Calculated properties

Crystal & Symmetry & Theory & E_f [eV/atom] & experiment \\
\hline
delafossite AgInO2 & R-3m & HSE06 hybrid DFT & -1.07 & - \\
tetragonal ordered Ba0.5Ca0.5Au2O4 & I-4, tetragonal & HSE06 hybrid DFT & -1.00 & - \\
Ru(CO)2(CN)2 & R-3m & r2SCAN meta-GGA & -0.26 & - \\
Li2Ni2Ga3 & R3m & r2SCAN meta-GGA & -0.29 & - \\
triclinic NaGdGe38Se8S32 & P-1, triclinic & r2SCAN meta-GGA & -0.24 & - \\
Ga2SiO5 & P21/m & HSE06 hybrid DFT & -2.30 & - \\
trigonal Au18Al17TaS36 & P-3m1, trigonal & B3LYP & -0.91 & - \\
beta-AlH3 & - & HSE06 hybrid DFT & -0.05 & formation enthalpy -8.001 kJ/mol (powder, DSC) \\
rhombohedral LuTa2B6 & R-3m, rhombohedral & r2SCAN meta-GGA & -0.81 & - \\
rhombohedral FrDySe2 & R-3m, rhombohedral & r²SCAN+rVV10 & -2.00 & - \\
monoclinic SrSc2Hf2N5 & C2/m, monoclinic & r2SCAN meta-GGA & -1.86 & - \\
hexagonal CaTe & P6_3/mmc, hexagonal & r2SCAN meta-GGA & -1.78 & CaTe (Fm-3m): formation enthalpy -63 kcal/mol \\
monoclinic ErBO3 & C2/c, monoclinic & r2SCAN meta-GGA & -3.40 & - \\
rhombohedral Ca3Pb4S7 & R3, rhombohedral & r²SCAN+rVV10 & -1.44 & - \\
tetragonal AlPaS4 & I4_1/amd, tetragonal & r2SCAN meta-GGA & -1.50 & - \\
monoclinic Cs4NaSnWO3F9 & P2_1/m, monoclinic & r2SCAN meta-GGA & -2.87 & - \\